Simulation summary

| Compound | Symmetry | System | Functional | Remark | Result | expt. |
|---|---|---|---|---|---|---|
| ilmenite-type MgGeO₃ | - | - | full matrix elements in PBEsol, on HSE06's bands | - | μ_h from full matrix elements 5 cm²/Vs | - |
| copper nickel oxide (CuNi₃O₆) | P1̄, #2 | - | r2SCAN | - | B_0 110 GPa | - |
| In3AlN4 | Pmn21 | - | DD-RSH-CAM with spin-orbit coupling | - | calculated electronic band gap 1.82 eV | - |
| CaMnSnO4 | Imma | (001) surface | r2SCAN+U | - | surface energy 0.98 J m⁻² | - |
| titanium niobium carbide (TiNb₅C₄) | C2/m, #12 | - | r2SCAN | - | ρ_calc 7.23 g/cm3; energy relative to the most stable decomposition products 46 meV atom⁻¹; cohesive energy E_c 7.37 eV per atom; N(E_F) 0.38 per eV per atom | - |
| Y₃Pd₂ intermetallic | R3̄, #148 | - | PBEsol | - | phonon contribution to the resistivity at T = 300 K along the best-conducting axis 185.76 μΩ cm; resistivity anisotropy ρ_max/ρ_min 1.23; phonon-limited electrical resistivity at 77 K from the Ziman formula 45.02 μΩ cm; relative temperature coefficient of the electron-phonon resistivity, d(ln ρ)/dT, at 300 K 0.343 % per K; electron momentum relaxation time at 300 K (Drude model) 6.4 fs; unscreened plasma energy ħω_p calculated with the PBEsol functional 1.90 eV | - |
| calcium scandium platinum arsenide (Ca₂ScPt₇As₃) | I4̄m2, #119 | (105)-oriented surface | r2SCAN | - | surface energy 1.26 J m⁻² | - |
| CsAg(NO₃)₂ | C2/m, #12 | - | r2SCANh | - | net magnetization 0.00 μB/atom | - |
| Hg3TeS2 | Cc | - | HSE06 | - | calculated lowest direct bandgap 0.12 eV | - |
| Nb5Bi | Cmmm | - | r2SCAN | - | red-green coordinate a* minus yellow-blue coordinate b* -1.4 | - |
| scandium zirconium nitride (Sc₂ZrN₃) | Immm, #71 | - | r2SCAN | - | B_0 231 GPa | - |
| HfTaFe₄ intermetallic | P3̄m1, #164 | (101̄0)-oriented surface | r2SCAN+rVV10 | - | electron work function 4.23 eV | - |
| VCr intermetallic | Pm3̄m, #221 | gap: HSE06, wavelength: 248, period: 100, width: 30, height: 150 | r2SCAN, with independent particles | - | index of refraction of the film at 248 nm 1.21; thin-film extinction coefficient (k) at λ = 248 nm 3.93 | - |
| V5SiB2 | I4/mcm | (001) surface | r2SCAN | - | surface energy 3.03 J m⁻² | - |
| Mg2CdN2 | I4/mmm | - | r2SCAN | - | ρ_calc 4.87 g/cm3; energy relative to the most stable decomposition products 203 meV atom⁻¹; cohesive energy E_c 3.23 eV per atom | - |
| ZnGa₄Sb₄Te | R3m, #160 | temperature: 300 | Boltzmann equation in PET-MAD, on a structure that the potential relaxed and DFT didn't | - | average κ_L at 300 K (MLIP, BTE) 21.17 W/m·K; κ_L along the highest-κ_L direction (BTE, MLIP, 300 K) 21.98 W/m·K; phonon thermal conductivity κ_ph in the direction where it is lowest, from the Boltzmann equation with an ML potential at 300 K 19.55 W/m·K; max-to-min anisotropy ratio of the phonon thermal conductivity at 300 K from BTE calculations with a machine-learned force field 1.12; mean phonon thermal conductivity κ_ph at 300 K for isotopically pure material (Boltzmann transport, machine-learned force field) 21.59 W/m·K; MLIP-BTE average phonon linewidth normalized by frequency at 300 K 0.63 % | - |
| scandium rhodium silicide (ScRhSi₂) | Pnma, #62 | - | r2SCAN | - | volume per atom 15.1 Å³ per atom | volume 15.06 Å³/atom (diffraction) |
| Cu₂GeSe₄ | I4̄2m, #121 | - | r2SCAN+rVV10 | - | E_form -0.21 eV per atom | - |
| KY(TeO3)2 | Pnma | (102) surface | r2SCAN | - | surface energy 0.41 J m⁻² | - |
| K₃Hg₁₁ intermetallic | Immm, #71 | - | r2SCAN | - | volume per atom 29.5 Å³ per atom | volume 27.21 Å³/atom (diffraction) |
| cuspidine-type Gd₄Ga₂O₉ | - | - | HSE06 | - | E_form -3.05 eV per atom | - |
| yttrium gallium silicide (Y₆GaSi₂) | P6̄2m, #189 | - | PBEsol | - | shear modulus 31 GPa; modulus of elasticity 81 GPa | - |
| molybdenum iridium boride (Mo₂IrB₂) | Pnnm, #58 | - | r2SCAN | - | majority-minus-minority spin polarisation of the current 0.00 %; ω_p,min over all directions 2.80 eV; plasma frequency maximized over polarization directions 4.10 eV; product of bulk resistivity and electron mean free path 15.1 10⁻¹⁶ Ω m²; product of bulk resistivity and mean free path along the most favourable axis 11.5 10⁻¹⁶ Ω m²; highest ρλ among the transport axes 18.9 10⁻¹⁶ Ω m² | - |
| BaSr₂Y₂Cu₂PtO₁₀ | Cm, #8 | temperature: 300 | Boltzmann equation in PET-OMat, on a structure that the potential relaxed and DFT didn't | - | MLIP-BTE average phonon linewidth normalized by frequency at 300 K 5.16 %; relative weight of the Wigner coherence term in κ_lat at 300 K (BTE with an ML interatomic potential) 33.82 %; 4ph share of the total scattering rate of heat-carrying phonons at 300 K (phonon BTE with an ML potential) 10.5 %; phonon mean-free-path at a normalised accumulated thermal conductivity of 0.5 at 300 K (Peierls–Boltzmann equation, ML interatomic potential) 3.5 nm | - |
| SbTe₂Se₆ | P1̄, #2 | - | r2SCAN+rVV10 | - | volume per atom 31.1 Å³ per atom | - |
| MoSeS | R3m, #160 | - | r2SCAN+D4 | - | calculated electronic band gap 1.06 eV | MoSeS (P3m1): band gap 1.96 eV (film, 1 layer, 13 K, scanning tunnelling spectroscopy) |
| MgNb4VO12 | P1 | - | r2SCAN+U | without scattering by spins | κ_L along a at 300 K (BTE, r2SCAN+U) 6.28 W/m·K; b-axis κ_L at 300 K from the phonon BTE with r2SCAN+U 6.79 W/m·K; lattice thermal conductivity along the c axis at 300 K (BTE, r2SCAN+U) 4.50 W/m·K; maximum directional κ_L at 300 K from the r2SCAN+U phonon Boltzmann transport equation 6.99 W/m·K; average lattice thermal conductivity of the isotopically pure crystal at 300 K (BTE, r2SCAN+U) 5.85 W/m·K | - |
| high-temperature LaBO₃ | - | - | HSE06+D3 | - | calculated electronic band gap 6.32 eV | - |
| perovskite KZnF₃ | Pm3̄m, #221 | - | HSE06 | - | calculated electronic band gap 6.36 eV | - |
| ZrTi4C5 | C2/m | (101) surface | r2SCAN | - | surface energy 1.73 J m⁻² | - |
| ZrGeO₃ | R3̄, #148 | - | r2SCAN+rVV10 | - | lattice thermal conductivity along the a axis at 300 K from the Boltzmann transport equation with r2SCAN 8.48 W/m·K; lattice thermal conductivity along the b axis at 300 K (BTE, r2SCAN) 8.48 W/m·K; r2SCAN BTE lattice thermal conductivity along c at 300 K 2.19 W/m·K; phonon MFP at 50% of cumulative κ_L at 300 K from the Boltzmann transport equation with r2SCAN 59.4 nm; mean κ_lat at 300 K with no phonon–isotope scattering (r2SCAN phonon BTE) 6.44 W/m·K; Γ_4ph/Γ_total of heat-carrying phonons at 300 K (r2SCAN, BTE) 5.9 % | - |
| strontium beryllium oxide (Sr₃Be₂O₅) | P2₁/c, #14 | - | a learned potential, harmonic, on a structure that the potential relaxed and DFT didn't | - | lowest zone-center optical phonon frequency (MLIP, imaginary shown as negative) -11 1/cm; highest Γ-point phonon frequency without LO-TO splitting (machine-learning potential) 1035 1/cm; MLIP-predicted frequency of the softest cell-doubling mode (negative for an unstable mode) 30 1/cm; upper limit of the phonon spectrum predicted by an ML potential 1094 1/cm | - |